Experimentally, unstrained RbBSe3 (P21/c) has a volume of 26.77 Å³/atom (diffraction). At the PBE level, RbBSe3 (P21/c) (-0.8% biaxial strain in the (100) plane) shows a volume of 28.9 Å³/atom.
Measurements on Co (Fm-3m) find a volume of 11.17 Å³/atom (diffraction). According to revPBE, β-cobalt has a volume of 11.1 Å³/atom.
At the PBEsol level, hexagonal Sn3Zn (P6_3/mmc) shows a volume of 23.8 Å³/atom.
According to rev-vdW-DF2, NbW2MoSe8 (Pmm2) (+1% uniaxial strain along [001]) has a volume of 21.0 Å³/atom.
Measurements on unstrained InS (Pnnm) find a volume of 23.29 Å³/atom (diffraction). According to LDA, InS (P-6m2) (+1.5% biaxial strain in the (0001) plane) has a volume of 25.4 Å³/atom.
According to SevenNet-0 (machine-learned potential), rhombohedral LaAgTe2 (R-3m) has a volume of 31.5 Å³/atom.
According to PBE+D3(BJ), orthorhombic Sn3CdO4 (Pmm2) (at 4.5 GPa) has a volume of 15.6 Å³/atom.
At the MACE-MPA-0 (machine-learned potential) level, orthorhombic MnOTe (Imm2) (remark: doubtful) shows a volume of 24.1 Å³/atom.
Experimentally, unstrained SiC (P63mc) has a volume of 10.34 Å³/atom (diffraction). At the GFN1-xTB (tight binding) level, 2H-silicon carbide (P6_3mc) (biaxially strained by +3% in the (0001) plane) shows a volume of 11.9 Å³/atom.
At the PBE+D3(BJ) level, Sn2S3Se (Pmc21) (-1% uniaxial strain along [010]) shows a volume of 23.3 Å³/atom.
According to PBEsol, tetragonal Al2AgCo (P4/mmm) (uniaxial strain ε = +1% along [001]) has a volume of 13.6 Å³/atom.
According to PET-OMat-S (machine-learned potential), orthorhombic MoNbTiN3 (Imm2) has a volume of 10.3 Å³/atom.
According to PBE, Sr2PdZnSi6 (Cm) (at 15 GPa) has a volume of 16.6 Å³/atom.
Measurements on unstrained Sb2Se3 (Pnma) find a volume of 26.92 Å³/atom (diffraction). At the MACE-MPA-0+D3(BJ) (machine-learned potential) level, orthorhombic antimony selenide (Pnma) (biaxially strained by -0.75% in the (100) plane) shows a volume of 27.2 Å³/atom.
According to PBEsol, TaSi3CGe3 (Pmm2) has a volume of 15.6 Å³/atom.
Experiment gives MnSeO4 (Pnma) a volume of 13.39 Å³/atom (diffraction). According to MACE-MPA-0 (machine-learned potential), orthorhombic manganese selenate (Cmcm) (remark: not the ground state) has a volume of 14.2 Å³/atom.
According to MACE-MPA-0 (machine-learned potential), TaCoMo (P3m1) has a volume of 14.8 Å³/atom.
According to PET-OMat-S (machine-learned potential), monoclinic Al3Ga2InP6 (Pm) (biaxially strained by +0.5% in the (010) plane) has a volume of 21.8 Å³/atom.
Experimentally, unstrained CuGaO2 (R-3m) has a volume of 11.32 Å³/atom (diffraction). At the PET-MAD-S 1.6 (machine-learned potential) level, 2H-copper gallium oxide (P6_3/mmc) (biaxially strained by -1.5% in the (0001) plane) shows a volume of 10.6 Å³/atom.
At the PBEsol level, LaAgO2 (R-3m) shows a volume of 19.0 Å³/atom.
According to rev-vdW-DF2, trigonal ScGe2SbTe5 (P3m1) (uniaxial strain ε = +3.6% along [11-20]) has a volume of 29.6 Å³/atom.
Experiment gives unstrained MnIr (P4/mmm) a volume of 13.53 Å³/atom (diffraction). At the SevenNet-l3i5 (machine-learned potential) level, CuAu-I-type MnIr (biaxially strained by +2.4% in the (110) plane) shows a volume of 13.2 Å³/atom.
At the rigid-ion Morse (force field) level, tetragonal ZnMgO2 (P-4m2) (biaxially strained by +2.4% in the (001) plane) shows a volume of 11.9 Å³/atom.
According to PBE, orthorhombic SnGeO4 (Cmmm) (biaxially strained by -2% in the (001) plane) has a volume of 10.9 Å³/atom.